Simulation summary

Task: estimate the DFT (PBE) result for fcc Fe in Fm-3m (remark: not the ground state).
Answer: elastic constant C11 337.7 GPa, elastic constant C12 148.7 GPa and elastic constant C44 184.2 GPa
Measurements on Fe (Fm-3m) find a C11 of 154 GPa (γ (fcc), single crystal, 1428 K, adiabatic, approximate), a C12 of 122 GPa (γ (fcc), single crystal, 1428 K, adiabatic, approximate) and a C44 of 77 GPa (γ (fcc), single crystal, 1428 K, adiabatic, approximate).

Task: estimate the PET-OMat-S (machine-learned potential) result for Cu2S in P4_32_12 (+0.5% uniaxial strain along [110]).
Answer: cell volume per atom 14.8 Å³/atom
Measurements on unstrained Cu2S (P43212) find a volume of 15.02 Å³/atom (diffraction).

Q: What does HSE06@PBE give for Tl2LiInCl6 in P-3m1 (+2% uniaxial strain along [0001])?
A: The calculated energy gap is 4.87 eV.

Q: What does SevenNet-l3i5+D3(BJ) (machine-learned potential) give for Al2CS in R3m?
A: The Voigt–Reuss–Hill shear modulus is 52.78 GPa, the E_Hill is 136.9 GPa, the elastic constant C11 is 237.7 GPa, the elastic constant C12 is 102.6 GPa, the elastic constant C13 is 42.89 GPa and the elastic constant C33 is 183.3 GPa.

Q: What does WC give for Mg3Zn2O5 in I4/mmm (at 10 GPa)?
A: The calculated energy gap is 2.29 eV.

Q: What does DFT-LDA give for YCo5 in P6/mmm (remark: doubtful: the smearing may have much effect on the result)?
A: The largest atomic spin magnetic moment is 1.397 μ_B.
When it is measured, the ordered moment is 1.72 μB (for Co, polarized neutron diffraction).

Task: estimate the DFT (PBEsol) result for RuFeIn2 in P4/mmm (at 6 GPa).
Answer: density of states within about 0.2 eV of the Fermi energy 1.163 states/eV per atom, average vF 2.581 10⁵ m/s, spin polarization near EF -71.50 % and largest atomic spin magnetic moment 2.053 μ_B

Task: estimate the DFT (PBE) result for SrAl2ZrO6 in R32 (at 3 GPa).
Answer: a-axis lattice constant 5.274 Å, lattice parameter c 12.81 Å, D_calc 5.309 g/cc, mean distance to the closest neighbouring atom 1.962 Å, d_min(Zr–first shell) 2.071 Å and maximum first-shell Zr–neighbour separation r_max 2.071 Å

Q: What does GW (G0W0@PBE) give for PbLaAlO4 in I4mm?
A: The calculated Eg (direct) is 4.257 eV.

Task: estimate the DFT (PBEsol) result for Au4C3 in R-3m (at 7.5 GPa).
Answer: density of states within about 0.2 eV of the Fermi energy 0.426 states/eV per atom

Task: estimate the revPBE result for HfTiN2F2 in P-4m2.
Answer: ΔEf -2.18 eV atom⁻¹

Q: What does DFT (PBEsol) give for Hf2TiVO8 in Cm (+3.6% biaxial strain in the (001) plane, other dimensions held)?
A: The largest atomic spin magnetic moment is 0.978 μ_B and the half-trace of the in-plane stress tensor (compression negative) is 8.862 GPa.

Task: estimate the PBE+U result for Li2Fe3AsO8 in R-3m.
Answer: a-axis lattice constant 5.986 Å and lattice parameter c 14.55 Å

Task: estimate the DFT (PBE) result for Y2ScInN4 in I4/mmm (-1% biaxial strain in the (110) plane).
Answer: out-of-plane strain normal to (110) 0.561 %

Q: What does DFT (PBEsol) give for a sheet of ReSSe?
A: The DOS(EF) is 0.499 states/eV per atom.

Task: estimate the HSE06 hybrid DFT result for InScN2 in P-4m2 (on the lattice of GaScN2).
Answer: calculated energy gap 2.82 eV

Q: What does BLYP give for wurtzite SiGe (+2.4% uniaxial strain along [11-20], other dimensions held)?
A: The ΔE vs. the undeformed cell is 5.507 meV atom⁻¹ and the uniaxial stress (tension positive) is 3.117 GPa.

Task: estimate the DFT-LDA result for GeSi6 in R3m (+2% biaxial strain in the (0001) plane, other dimensions held).
Answer: electron effective mass 0.28 m₀

Q: What does PET-OMat-S (machine-learned potential) give for La2PtSi6 in Amm2?
A: The softest optical mode frequency at q = 0 (negative if unstable) is -193.8 1/cm.

Q: What does PET-OMat-S (machine-learned potential) give for CoTe in P63/mmc?
A: The cell volume per atom is 17.5 Å³/atom.

Task: estimate the DFT (PBEsol) result for Na6LiAuS4 in C2/m (remark: doubtful).
Answer: ⟨d⟩ from the Au site to its 2 NNs 2.315 Å

Task: estimate the DFT (PBE) result for Mo3MnN4 in P2/m.
Answer: density of states within about 0.2 eV of the Fermi energy 0.569 states/eV per atom, spin polarization near EF 0.03 % and largest atomic spin magnetic moment 1.546 μ_B

Q: What does DFT (PBE) give for ScCu2InO4 in P-3m1 (+2% uniaxial strain along [1-100], other dimensions held) (remark: doubtful)?
A: The mh* (harmonic average over directions) is 2.773 m₀.

Task: estimate the DFT (PBEsol) result for T′-La2CuO4 in I4/mmm.
Answer: cell volume per atom 14.0 Å³/atom
In the lab, La2CuO4 (Cmce) shows a volume of 13.63 Å³/atom (diffraction).